Calculated properties

At the PET-OMAD-S (machine-learned potential) level, Ag2HgSnSSe3 in Cm, #8 shows an enthalpy of formation of -0.2 eV/atom.
According to SevenNet-l3i5 (machine-learned potential), Y2InO in R-3m, #166 has an atomic volume of 20 A^3/atom.
According to HSE, Ti6ZnGa in Pm-3, #200 has a density of states within about 0.2 eV of the Fermi energy of 0.593 states/eV per atom, a Hill shear modulus of 76.90 GPa, an E_VRH of 190.3 GPa, a stiffness matrix element C11 of 232.5 GPa, a stiffness matrix element C12 of 64.82 GPa and a stiffness matrix element C44 of 72.59 GPa.
According to GGA-PBEsol, Li2ZnBr3Cl in Cm, #8 has a Hill shear modulus of 6.30 GPa, an E_VRH of 16.59 GPa, a highest Γ-point phonon frequency of the simulation cell of 355.0 1/cm, an energy relative to the composition-weighted average of Li2ZnBr4 and Li2ZnCl4 in their P-42m forms of 1.27 meV/atom, a Poisson's ratio νH in the Hill approximation of 0.316 and a speed of sound (longitudinal, polycrystalline) of 2.673 km s⁻¹.
At the r²SCAN+rVV10+SOC level, HfSb2 (hafnium diantimonide) in P4/nmm, #129 (under +2.25% shear between [110] and [001]) shows a density of states within about 0.2 eV of the Fermi energy of 0.333 states/eV per atom, a strain energy per atom of 1.086 meV/atom and a shear stress component of 0.635 GPa.
According to GGA-PBEsol, WNbAl10 in P312 has a B0 of 123 GPa.
At the HSEsol level, LaLuO3 in Pnma shows a theoretical band gap Eg of 6.3 eV. In experiments on it, the optical gap is 5.6 eV (at an unstated temperature, on a single crystal).
At the GGA-PBEsol level, Fe2InGe in Fm-3m, #225 (remark: not the ground state) shows a ρ_calc of 9.071 g/cc, an avg. NN distance rNN of 2.610 Å, an a-axis lattice constant of 6.028 Å and an average distance from the In site to its 8 nearest neighbors of 2.610 Å.
According to PET-MAD-S 1.6 (machine-learned potential), La4Rh4PbSi3 in I4mm, #107 has a Hill shear modulus of 28.42 GPa, an E_VRH of 72.36 GPa, a stiffness matrix element C11 of 102.0 GPa, a stiffness matrix element C12 of 41.47 GPa, a stiffness matrix element C13 of 37.50 GPa and a stiffness matrix element C33 of 59.89 GPa.
At the GGA-PBEsol level, Ga3SeS in P2/m, #10 shows a density of states within about 0.2 eV of the Fermi energy of 0.272 states/eV per atom, a Hill shear modulus of 33.81 GPa, an E_VRH of 82.38 GPa, a Poisson's ratio νH in the Hill approximation of 0.218, a speed of sound (longitudinal, polycrystalline) of 4.147 km s⁻¹ and a S-wave velocity of the polycrystalline material of 2.490 km s⁻¹.
According to GGA-PBEsol, Sc2S3 (discandium trisulfide) in C2/m, #12 (remark: without LO-TO splitting) has a top zone-centre optical mode of 352 1/cm.
At the HSE level, Na4Zn in I4/mmm shows an atomic volume of 32 A^3/atom.
At the r²SCAN level, rhombohedral barium metatitanate (at 15 GPa) shows a B0 of 244 GPa. When BaTiO3 (rhombohedral perovskite, R3m) is measured, the bulk modulus is 124 GPa (175 K, high-pressure neutron powder diffraction).
According to r²SCAN, Ni2In3 in P-3m1, #164 ((11-20) in-plane biaxial strain of +1%) (remark: without LO-TO splitting) has a top zone-centre optical mode of 199 1/cm.
At the GGA-PBEsol level, MoWB in Cmcm (on the lattice of NbWB) (remark: doubtful) shows a free-carrier plasma energy averaged over all directions of 5.280 eV.
At the GGA-PBEsol level, Hg5Se2Te3 in R3m (+1.5% uniaxial strain along [1-100], other dimensions held) (remark: without LO-TO splitting) shows a top zone-centre optical mode of 161 1/cm.